Simulation summary

MnO, (110) film, approx. thickness 9 Å, Fe instead of the outermost Mn / PBEsol / net magnetic moment μ: 2.07 Bohr magnetons per atom
ordered BiSbSe$_{0.5}$S$_{0.5}$Te$_{2}$ (space group Cm, #8) / PBE0@PBE / calculated band gap: 1.04 eV
HgTe (space group F$\bar{4}$3m, #216), (110) slab, slab thickness = 11.5 Å / PBEsol / conduction band minimum below the vacuum level: 4.46 eV; vs lab value: HgTe (F-43m): electron affinity 5.5 eV
ordered PbTe$_{0.75}$S$_{0.25}$ (space group Pm$\bar{3}$m, #221) / PBEsol (remark: doubtful: the cell and its end members may not have kept one structure) / formation energy referenced to the Fm$\bar{3}$m phases of PbS and PbTe: 58.81 meV per atom
Ti$_{2}$InN$_{3}$ (space group P$\bar{3}$m1, #164), substitutional S impurity at the N site (next to 3 In and 3 Ti), substituted fraction x = 1/12 / PBEsol / lattice parameter a: 3.108 angstrom / c-axis lattice parameter: 7.822 angstrom / average bond length at the dopant site (6 nearest neighbors): 2.425 angstrom / per-atom volume change ΔV/V$_{0}$: 4.745 %
Fe (space group Fm$\bar{3}$m, #225), (111) slab, slab thickness = 7.9 Å / WC (remark: doubtful) / electron work function: 5.26 eV; vs lab value: Fe (Im-3m): work function 4.81 eV ((111) face)
wurtzite GaAs (space group P6$_{3}$mc, #186), (11$\bar{2}$0) slab, slab thickness = 10.0 Å / PBEsol / avg. NN distance r$_{NN}$: 2.443 angstrom / separation of the film's two opposite outermost atomic planes: 8.436 angstrom / shortest nearest-neighbor distance: 2.414 angstrom
AgCuNiSn (space group Pmn21), (100) surface, 4.5 Å film / PET-OMat-S (machine-learned potential) (remark: doubtful) / γ$_{surf}$: 0.81 J/m²
SiO2 (space group I-4), (110) surface, 6.3 Å film / PBE / conduction band minimum below the vacuum level: 4.71 eV; vs lab value: SiO2 (amorphous): electron affinity 0.9 eV (298 K)
GaBN2 (space group P3m1), Pb substituting for Ga (site 1 of 3), 1 in 12 / r²SCAN / lattice parameter a: 2.901 angstrom / c-axis lattice parameter: 14.60 angstrom / average bond length at the dopant site (4 nearest neighbors): 2.156 angstrom / per-atom volume change ΔV/V$_{0}$: 2.660 %
Al3Ga5As8 (space group Cm) / r²SCAN / theoretical density: 4.684 g/cm3 / avg. NN distance r$_{NN}$: 2.454 angstrom / lattice parameter a: 13.30 angstrom / unit cell dimension b: 4.014 angstrom / c-axis lattice parameter: 13.88 angstrom / conventional unit cell angle β: 100.1 degrees
tetragonal WO3 (space group P4/ncc), (100) surface, 5.3 Å film / PBEsol / avg. NN distance r$_{NN}$: 1.771 angstrom / separation of the film's two opposite outermost atomic planes: 4.909 angstrom / shortest nearest-neighbor distance: 1.713 angstrom
SnSi$_{11}$ (space group R3, #146), neutral Si monovacancy (site 2 of 7), Si-rich environment, 24 atoms per supercell / r²SCAN / defect formation energy: 3.51 eV
rock-salt TiN (space group Fm-3m) / PBE / D(E) averaged from about 0.4 eV below to about 0.4 eV above E$_{F}$: 0.420 states/eV per atom / Γ-point frequency of the computational cell's topmost phonon branch: 539.6 cm-1
LaNbO4 (space group I41/a), (001) surface, 5.9 Å film / PBE / γ$_{surf}$: 0.60 J/m²
Si3C5 (space group P-43m), N substituting for Si, 1 in 12 / revTPSS (remark: doubtful) / total spin moment m$_{s}$ of the cell: 0.002 μB / maximum site-projected spin moment: 0.000 μB
ordered Si$_{0.5}$Ge$_{0.125}$Sn$_{0.375}$ (space group P2, #3), neutral Ge monovacancy, 32-site supercell / r²SCAN+SOC / D(E) averaged from about 0.4 eV below to about 0.4 eV above E$_{F}$: 0.163 states/eV per atom
MnCoPdNi (space group Pmm2, #25), (110) slab, slab thickness = 6.5 Å / AM05 / net magnetic moment μ: 1.62 Bohr magnetons per atom
MgTiAgTl (space group F-43m) / RPBE / total DOS at the Fermi energy: 0.703 states/eV per atom
AlBSb$_{2}$ (space group R3m, #160), (11$\bar{2}$0) slab, slab thickness = 8.0 Å / PBEsol / ionization potential: 4.77 eV
Sn$_{4}$CuAu$_{3}$ (space group P$\bar{3}$m1, #164) / PET-MAD-S 1.6 (machine-learned potential) / heat of formation: -0.10 eV atom⁻¹
ordered PtGe$_{0.5}$Si$_{0.5}$ (space group Pm, #6), substitutional Sb impurity at the Ge site (site 4 of 4), substituted fraction x = 1/8 / LDA (remark: doubtful: it includes the strain energy of another functional's geometry) / substitution energy: 1.01 eV
Hf$_{3}$TaSe$_{7}$Te (space group P3m1, #156) / r²SCAN / D(E) averaged from about 0.4 eV below to about 0.4 eV above E$_{F}$: 0.257 states/eV per atom
chalcopyrite CdSiAs2 (space group I-42d) / PET-MAD-S 1.6+D3(BJ) (machine-learned potential) / isotropic shear modulus μ (Hill approximation): 34.22 GPa / E$_{Hill}$: 87.71 GPa / elastic stiffness coefficient c$_{11}$: 102.3 GPa / elastic stiffness coefficient c$_{12}$: 51.32 GPa / elastic stiffness coefficient c$_{13}$: 52.92 GPa / elastic stiffness coefficient c$_{33}$: 85.24 GPa